First-principles data

Within r2SCAN+rVV10, SrBiMgSbO6 (space group R3) is found to have a net magnetization of 0.00 μB/atom.
Mn2CoGa (space group Imm2) was studied in DFT-r2SCAN (remark: the magnetic order is undecided), where its net magnetization equals 0.00 μB/atom. Measurements on Mn2CoGa (F-43m) find a saturation moment per atom of 0.505 μB (polycrystal, SQUID magnetometry at 5 K in 5 T).